LaCuOS (No. 129); evGW@r2SCAN; calculated minimum direct band gap 3.412 eV [measured: band gap = 3.1 eV]
YPb2SbO6 (No. 12); HSE06; softest optical mode frequency at q = 0 (negative if unstable) -50.98 1/cm
Mg2PSb3 (Cmc21); N12 (remark: without LO-TO splitting); maximum zone-center phonon frequency (no LO-TO splitting) 332 1/cm
Sr4Bi2O (I4/mmm); HSE06; volume 31.6 Å³/atom
SrMgAl4 intermetallic (No. 191), uniaxially strained by -1% along [11-20]; HISS; calculated bandgap energy 0.00 eV
Zr3PdZn2 intermetallic (No. 123); PET-MAD-S 1.6 (machine-learned potential) (remark: doubtful: it relaxed to a cell whose proportions differ from the given one's by over 8%); volume 18.4 Å³/atom
KRb3Br4F4 (No. 38); DD-r2SCANH; calculated bandgap energy 5.36 eV
ScHfMo4 (F-43m); PBEsol; bulk modulus B0 192 GPa
chalcopyrite AgAlTe2, uniaxially strained by +0.8% along [110]; PBEsol (remark: without LO-TO splitting); maximum zone-center phonon frequency (no LO-TO splitting) 309 1/cm
CH4 (No. 15), external pressure of 8 GPa; HISS; calculated bandgap energy 10.69 eV
HfS3 (hafnium sulfide) (No. 11), uniaxially strained by -1.5% along [010]; DD-PBE0; calculated bandgap energy 1.72 eV [measured: unstrained HfS3 (ZrSe3 type, P21/m): optical gap = 2.8 eV (optical absorption)]
β-Si3N4 (No. 176), (0001) in-plane biaxial strain of +0.5%; TM; volume 10.5 Å³/atom [measured: unstrained Si3N4 (P63/m): volume = 10.42 Å³/atom (diffraction)]
Ta2V2WFe (P4mm); PBEsol; net spin moment 0.04 μ_B/atom
RbCsIn2Se4 (rubidium cesium indium selenide) (No. 187); r2SCAN+D3(BJ)+SOC; volume 29.2 Å³/atom
MoNi (P4/nmm), on the lattice of TaNi; PET-OMat-S (machine-learned potential) (remark: without LO-TO splitting); maximum zone-center phonon frequency (no LO-TO splitting) 184 1/cm
Be2Si2PSb3 (No. 5); HSE06; calculated bandgap energy 1.07 eV
TiSnO4 (titanium tin oxide) (No. 141), in the HfSnO4 lattice; HSE06 (remark: doubtful: two programs disagree under PBEsol; without LO-TO splitting); maximum zone-center phonon frequency (no LO-TO splitting) 841 1/cm
AuAlSeS (P-1); r2SCAN; ε∞ (isotropic average) 8.164; polarization-averaged long-wavelength refractive index 2.857
Cs3RbCu2P2 (cesium rubidium copper phosphide) (No. 6), (100) in-plane biaxial strain of -3.6%; r2SCAN+D4 (remark: doubtful); ε∞ (isotropic average) 6.187; polarization-averaged long-wavelength refractive index 2.487
V3C2N (Immm); GFN1-xTB (tight binding); volume 8.6 Å³/atom
PbB2S4 (No. 97); r2SCAN; volume 19.4 Å³/atom
SrMg2Ti2O7 (strontium magnesium titanium oxide) (No. 44), external pressure of 4 GPa; PET-OMat-S+D3(BJ) (machine-learned potential); volume 10.8 Å³/atom
MgTaN2 (magnesium tantalum nitride) (No. 166); PBEsol; softest optical mode frequency at q = 0 (negative if unstable) 212.1 1/cm
BeCuAlSe3 (beryllium copper aluminum selenide) (No. 8); r2SCAN; bulk modulus B0 74 GPa